Computed values

Experimentally, GaAsO4 (P3121) has a volume of 13.61 Å³/atom (173 K, diffraction). Calculations on α-quartz-type gallium orthoarsenate (space group P3_121, trigonal) with HSEsol yield a volume per atom of 13.8 Å³ per atom.